First-principles data

| Crystal | Symmetry | System | Theory | Remark | Result | lab value |
|---|---|---|---|---|---|---|
| Mg14InBi | P-6m2 | neutral He interstitial, 48-atom cell | SCAN+rVV10 | - | DOS within ~0.4 eV of E$_{F}$ 0.392 states/eV per atom | - |
| HfCdF$_{6}$ | - | (001) thin film, approximately 8 Å thick | HSE12s | - | calculated band gap E$_{g}$ 8.10 eV | - |
| Ga5Al7 | C2/m | (100) surface, 13.1 Å film | vdW-DF-cx | - | WF 4.08 eV | - |
| Cu2In2S3Te | C2 | - | r2SCAN | - | enthalpy of formation -0.56 eV/atom | - |
| cubic Au | Fm$\bar{3}$m | substitutional Zr impurity (ZrAu), on 1 of 27 sublattice sites | r2SCAN+SOC | doubtful | substitution energy -1.61 eV | - |
| La2Ni2O5 | P42/m | (110) surface, 9.3 Å film | r2SCAN+rVV10 | - | calculated band gap E$_{g}$ 0.96 eV | - |
| orthorhombic Al$_{2}$Ga$_{3}$InP$_{6}$ | C222 | neutral Ga self-interstitial (Ga$_{\mathrm{i}}$), relative to the pure elements, supercell of 24 atoms | SevenNet-0 (machine-learned potential) | - | formation enthalpy 2.12 eV | - |
| Cu3AsS4 | P-43m | Be substituting for Cu, 1 in 12 | mBEEF | - | substitution energy -1.22 eV | - |
| orthorhombic ordered In$_{0.375}$Ga$_{0.625}$P$_{0.875}$As$_{0.125}$ | Pmm2 | Ga-site Zn (ZnGa) (site 4 of 5), on 1 of 10 sublattice sites | WC | doubtful: it includes the strain energy of another functional's geometry | substitution energy 0.88 eV | - |
| tetragonal PdSe | P4$_{2}$/m | - | vdW-DF-cx | - | DOS within ~0.4 eV of E$_{F}$ 0.428 states/eV per atom | - |
| BaCu2Al | C2/m | - | PBEsol | doubtful | DOS within ~0.4 eV of E$_{F}$ 0.602 states/eV per atom | - |
| monoclinic Pd$_{4}$ZrHf$_{2}$Si$_{4}$ | C2/m | neutral Pd self-interstitial (Pd$_{\mathrm{i}}$), relative to the pure elements, supercell of 33 atoms | PBEsol | - | formation enthalpy 2.51 eV | - |
| tetragonal CuPt$_{3}$Co$_{2}$ | P4/mmm | (101) slab, 5.2 Å thick film | r2SCAN | - | average nearest-neighbor distance 2.472 Å; slab thickness d between the centres of the outermost atoms 3.992 Å; closest atom–atom distance 2.283 Å | - |
| double perovskite ReCaBa$_{2}$O$_{6}$ | Fm$\bar{3}$m | - | r2SCAN | - | a 8.368 Å | a = 8.371 Å (295 K) |
| trigonal CrMgRbF$_{6}$ | P312 | - | SCAN0 | - | calculated largest energy gap near the Fermi level 7.784 eV; calculated energy gap between occupied and unoccupied states 7.784 eV; maximum site-projected spin moment 2.869 μ_B | - |
| Zn2In3 | P4/mbm | (100) surface, 7.2 Å film | PBEsol | doubtful | WF 4.15 eV | - |
| orthorhombic ordered ZrW$_{0.5}$Mo$_{0.5}$S$_{4}$ | Pmm2 | S-site P (PS) (next to 2 Mo and 1 Zr), on 1 of 16 sublattice sites | HISS | - | DOS within ~0.4 eV of E$_{F}$ 0.255 states/eV per atom | - |
| cubic SnNbTi$_{2}$ | Fm$\bar{3}$m | Sn-site As (AsSn), on 1 of 8 sublattice sites | HSE06 | - | substitution energy -0.41 eV | - |
| VMoC | P3m1 | (11-20) surface, 7.4 Å film | r2SCAN | - | average nearest-neighbor distance 2.008 Å; slab thickness d between the centres of the outermost atoms 6.068 Å; closest atom–atom distance 1.936 Å | - |
| Ba3Y2O6 | I4/mmm | (101) surface, 8.5 Å film | r2SCAN | - | average nearest-neighbor distance 2.276 Å; slab thickness d between the centres of the outermost atoms 7.952 Å; closest atom–atom distance 2.108 Å | - |
| Ba2MgGe2O7 | P-421m | S substituting for O (next to 1 Ge), 1 in 14 | MACE-MPA-0 (machine-learned potential) | - | substitution energy 2.68 eV | - |
| monoclinic Cu$_{2}$Y$_{2}$O$_{5}$ | C2/m | (100) slab, 22.9 Å thick film | r2SCAN+D3(BJ) | - | DOS within ~0.2 eV of E$_{F}$ 0.287 states/eV per atom | - |
| orthorhombic AlCuSSe | I2$_{1}$2$_{1}$2$_{1}$ | S-site P (PS), on 1 of 8 sublattice sites | HSE06 | - | calculated largest energy gap near the Fermi level 1.712 eV; calculated energy gap between occupied and unoccupied states 0.884 eV; net spin magnetic moment per cell 1 μ_B; maximum site-projected spin moment 0.225 μ_B | - |
| rhombohedral NbTlBa$_{2}$O$_{6}$ | R$\bar{3}$ | Ba-site Na (NaBa), on 1 of 8 sublattice sites | r2SCAN | - | net spin magnetic moment per cell 1 μ_B; maximum site-projected spin moment 0.079 μ_B | - |
| alpha-Ga$_{2}$O$_{3}$ | R$\bar{3}$c | Ga-site W (WGa), on 1 of 16 sublattice sites | PBEsol | - | net spin magnetic moment per cell 2.926 μ_B; maximum site-projected spin moment 1.462 μ_B | - |
| rhombohedral CuBa | R$\bar{3}$m | (11$\bar{2}$0) slab, 6.6 Å thick film | PBEsol | - | WF 2.59 eV | CuBa (P63/mmc): work function 2.5 eV |
| orthorhombic ordered In$_{0.75}$Al$_{0.25}$P$_{0.5}$Sb$_{0.5}$ | Cmm2 | neutral Sb antisite on the Al site (SbAl), supercell size: 32 atoms | r2SCAN+rVV10 | - | calculated largest energy gap near the Fermi level 0.339 eV; calculated energy gap between occupied and unoccupied states 0.339 eV | - |
| tetragonal Ga$_{4}$Ti$_{2}$La | I4/mmm | (101) slab, 12.7 Å thick film | HISS | - | WF 4.43 eV | - |
| rhombohedral NiCa$_{4}$O$_{6}$ | R$\bar{3}$c | - | r2SCAN | - | a 9.093 Å; cell length c 11.07 Å | - |
| monoclinic In$_{3}$SbS$_{6}$ | P2$_{1}$/m | Sb-site Si (SiSb), on 1 of 4 sublattice sites | HSE06 | doubtful: it includes the strain energy of another functional's geometry | substitution energy 0.45 eV | - |
| tetragonal Tl$_{2}$PdNaF$_{6}$ | I4/mmm | - | r2SCAN+SOC | doubtful: it includes the strain energy of another functional's geometry | enthalpy of formation -1.95 eV/atom | - |
| χ-Co$_{3}$W | - | W-site Re (ReW), on 1 of 6 sublattice sites | SOGGA11 | - | DOS within ~0.4 eV of E$_{F}$ 0.923 states/eV per atom; degree of spin polarisation around E$_{F}$ -1.33 %; net spin magnetic moment per cell 3.008 μ_B; maximum site-projected spin moment 0.197 μ_B | - |